r2SCAN run on B3N2P [C222], at 6 GPa finished: a-axis length = 3.935 Å, b lattice parameter = 11.76 Å, cell parameter along the c axis = 3.935 Å, crystal density = 3.336 g/cm^3, mean nearest-neighbor separation = 1.665 Å, distance from boron to the closest atom in its first coordination shell = 1.619 Å
HSE06 run on Be4CdTe5 [I-4m2] finished: a-axis length = 4.075 Å, cell parameter along the c axis = 29.64 Å, crystal density = 5.309 g/cm^3, mean nearest-neighbor separation = 2.488 Å, distance from beryllium to the closest atom in its first coordination shell = 2.446 Å, distance from beryllium to the furthest atom in its first coordination sphere = 2.466 Å
r2SCAN run on Ba2AgO4 [I4/mmm] finished: a-axis length = 4.160 Å, cell parameter along the c axis = 13.05 Å, crystal density = 6.563 g/cm^3, mean nearest-neighbor separation = 2.222 Å
r2SCAN run on Y2NO [C2/m] finished: a-axis length = 5.922 Å, b lattice parameter = 3.421 Å, cell parameter along the c axis = 5.945 Å, crystal density = 6.074 g/cm^3, mean nearest-neighbor separation = 2.406 Å, N–neighbour distance averaged over the 6 closest atoms = 2.391 Å
HSE06 run on ZrGeO4 [Cmmm], at 6 GPa finished: a-axis length = 6.447 Å, b lattice parameter = 6.599 Å, cell parameter along the c axis = 3.042 Å, crystal density = 5.848 g/cm^3, mean nearest-neighbor separation = 1.916 Å, distance from germanium to the closest atom in its first coordination shell = 1.856 Å
HSE06 run on FeAuF6 [R-3] finished: a-axis length = 5.390 Å, cell parameter along the c axis = 13.91 Å, crystal density = 5.220 g/cm^3, mean nearest-neighbor separation = 1.944 Å, distance from iron to the closest atom in its first coordination shell = 1.923 Å, distance from iron to the furthest atom in its first coordination sphere = 1.923 Å
r2SCAN run on γ-TeO2 [P212121], -3.6% uniaxial strain along [100] (remark: doubtful: two programs disagree under PBEsol) finished: a-axis length = 4.274 Å, cell parameter along the c axis = 8.835 Å, distance from tellurium to the furthest atom in its first coordination sphere = 2.199 Å [measured: TeO2 (P212121): a = 4.343 Å (single crystal, 296 K, single-crystal X-ray diffraction, on the paper's own axes)]
HSE06 run on Cs2Li4PSb [Pmm2] finished: a-axis length = 4.570 Å, b lattice parameter = 7.236 Å, cell parameter along the c axis = 6.862 Å, crystal density = 3.265 g/cm^3, mean nearest-neighbor separation = 2.794 Å